formula; symmetry; case; theory; remark; result; lab value
Fe15Ge8O36; P-1; -; r2SCAN+U; -; "elastic shear modulus 64 GPa; E 166 GPa"; -
Mn2FeAl3; P4/mmm; -; DFT-r2SCAN; the magnetic order is undecided; "maximum magnetic moment on an individual atom 2.83 μB; μ_0M_s 0.44 T; magnitude of the spin polarization at the Fermi level 7 %; energy gain of the FM state over the most stable alternative spin configuration -39 meV per magnetic atom"; -
K3Mg2F7; I4/mmm; -; DFT-r2SCAN; -; heat of formation -3.5 eV/atom; -
TiSe5; Cmcm, no. 63; -; rev-vdW-DF2; -; mean atomic volume 24 Å3/atom; -
MgInF5; C2/c, no. 15; -; a learned potential, on slabs that it relaxed and DFT didn't; -; "Wulff-averaged surface energy from slabs optimized by a machine learning interatomic potential without DFT relaxation 0.60 J/m²; area fraction of the dominant facet family in the Wulff shape (MLIP-relaxed slabs, no DFT relaxation) 46 %; equilibrium morphology flatness from MLFF-optimised slabs without DFT re-optimisation 1.06; elongation of the Wulff polyhedron based on surface slabs relaxed by a machine-learned force field instead of DFT 1.619; Wulff shape sphericity (MLIP-relaxed slabs, no DFT relaxation) 0.88"; -
Pd5HgP(001) surface; P4/mmm, no. 123; -; DFT-r2SCAN; -; surface energy γ 1.2 J/m²; -
Ti2Ni3Be(10-13) surface; P63/mmc, no. 194; -; DFT-r2SCAN; -; surface energy γ 2.3 J/m²; -
β-GaO(OH); Pmn21, no. 31; (010) surface; r2SCAN+rVV10; -; "electron affinity E_ea calculated with a semilocal XC functional 1.44 eV; semilocal ionization energy 5.60 eV"; -
BaTe2F10; C2/c, no. 15; -; r2SCAN+rVV10; -; "elastic shear modulus 16 GPa; E 42 GPa"; -
Mg3Al2Se6; R-3m, no. 166; neutral Mg vacancy, Mg-rich growth conditions; r2SCAN+rVV10; -; defect formation energy 4.9 eV; -
LaNiAl6; P4/mmm, no. 123; -; DFT-r2SCAN; -; "mass density 4.02 g/cm^3; energy above the convex hull of competing phases -12 meV per atom; E_coh 4.23 eV/atom; total density of states (TDOS) at E_F 0.22 per eV per atom"; -
SrNb2O4; Pbcm, no. 57; -; DFT-r2SCAN; -; heat of formation -2.9 eV/atom; -
Ca5Zn3(001) surface; I4/mcm, no. 140; slab: large; DFT-r2SCAN; -; ΔE_H* (r2SCAN) -0.70 eV; -
PdNb31N32; Pm-3m, no. 221; -; DFT-r2SCAN; -; heat of formation -1.1 eV/atom; -
rosiaite-type PbSb2O6; -; -; DFT-r2SCAN; -; "mass density 6.83 g/cm^3; energy above the convex hull of competing phases -84 meV per atom; E_coh 4.29 eV/atom"; -
CdZn2Se3; Cc, no. 9; Sb-for-Se substitution; the study of a defect (r2SCAN+rVV10, along one configuration coordinate); -; "defect luminescence FWHM at 300 K 0.31 eV; defect Huang-Rhys factor S 15.0"; -
2H-SnS2; P-3m1; interstitial F; the study of a defect in DD-RSH-CAM (with r2SCAN+rVV10's lattice and size correction); -; "donor level below the CBM (DD-RSH-CAM) 0.49 eV; defect acceptor ionization energy E_A − E_V from DD-RSH-CAM 2.29 eV; min(E_T − E_V, E_C − E_T) for the deepest defect level in DD-RSH-CAM 1.11 eV"; -
BaCa6O(PO4)4; R-3m, no. 166; -; DFT-r2SCAN; -; bulk modulus B 100 GPa; -
Mg5O4(OH)2; R-3m, no. 166; -; r2SCAN+rVV10; -; "elastic shear modulus 86 GPa; E 205 GPa"; -
Li2Si3O7; Pbcm, no. 57; -; DFT-r2SCAN; -; mean atomic volume 12 Å3/atom; volume 11.95 Å³/atom (298 K, diffraction)
chalcopyrite CuGaS2; I-42d, no. 122; neutral Cu vacancy; DFT-r2SCAN; -; total magnetic moment change ΔM upon vacancy formation 0.00 μB; -
In7BSe20; Cm; (100) surface; r2SCAN+rVV10; perhaps lowered by a distortion; surface energy γ 0.2 J/m²; -
Sc4Si2N; Pbam, no. 55; -; DFT-r2SCAN; -; "maximum magnetic moment on an individual atom 0.11 μB; μ_0M_s 0.08 T; magnitude of the spin polarization at the Fermi level 8 %; energy gain of the FM state over the most stable alternative spin configuration 4 meV per magnetic atom"; -
ordered Ba0.5Ca0.5Te; R-3m, no. 166; -; the study of doping limits (r2SCAN+rVV10, against HSE06's band edges); -; "p-type doping limit relative to the valence band maximum -0.46 eV; n-type Fermi-level limit below E_C -1.25 eV; minimum of the electron and hole doping limits -1.25 eV"; -